Within r²SCAN+rVV10, Ag2HgS3SeSi in Cm, #8 is found to have a volume of 22.6 Å³/atom.
CuMnVO4 in Cmcm was studied in r²SCAN+U+rVV10, where its mean linear thermal expansion at 300 K in the full quasi-harmonic approximation by r2SCAN+U equals 11.2 10⁻⁶/K and its share of the positive part of the expansion at 300 K that modes with a negative Grüneisen parameter cancel, by r2SCAN+U equals 1 %.
epsilon-GaSe was studied in r²SCAN+rVV10, where its volume equals 24.5 Å³/atom. As measured, GaSe (P-6m2) has a volume of 24.14 Å³/atom (diffraction).
CaV4O10 in Pmm2 was studied in r²SCAN+U, where its shear modulus equals 36 GPa and its Young's modulus equals 90 GPa.
A-site-ordered perovskite Cr4Cu3LaO12 was studied in r²SCAN+U, where its bulk modulus equals 223 GPa.
Within r2SCAN meta-GGA, N7OTi8 in Fm-3m, #225 is found to have a density of 5.41 g/cm³, an energy above competing phases of 2 meV/atom, a cohesive energy of 6.66 eV/atom and a states at Fermi level of 0.39 per eV per atom.
Within r2SCAN meta-GGA, N7Ti8 in Fm-3m, #225 is found to have a shear modulus of 153 GPa and a Young's modulus of 386 GPa.
CoRhY3 in P2_1/m, #11 was studied in r2SCAN meta-GGA (remark: the magnetic order is undecided), where its magnetic moment equals 0.00 μB/atom.
Cd7InNa12 in Cm, #8 was studied in r²SCAN+rVV10, where its bulk modulus equals 17 GPa.
Within r2SCAN meta-GGA, InRu5U2 in Pbam, #55 is found to have a shear modulus of 83 GPa and a Young's modulus of 220 GPa.
a (211)-oriented zinc-blende BP surface in F-43m, #216 was studied in r2SCAN meta-GGA (remark: may be polar), where its surface energy equals 2.45 J/m2.
Ca7HgIn16O32 in P-43m, #215 (no spin) was studied in r²SCANh, where its volume equals 14.2 Å³/atom.
Within HSE06+D3, S3Sb2 in R-3m, #166 is found to have a formation energy of -0.22 eV/atom. Measurements on S3Sb2 (amorphous, orange) find a formation enthalpy of -151 kJ/mol.
a (310)-oriented O4TiV2 surface in Fd-3m, #227 was studied in r²SCAN+U+rVV10, where its surface energy equals 1.89 J/m2.
Cr2NbO8 in C2/m, #12 was studied in r²SCAN+rVV10 (remark: the magnetic order is undecided), where its magnetic moment equals 0.09 μB/atom.
Ca2Ni12Si7 in P-6 was studied in r2SCAN meta-GGA, where its formation energy equals -0.57 eV/atom.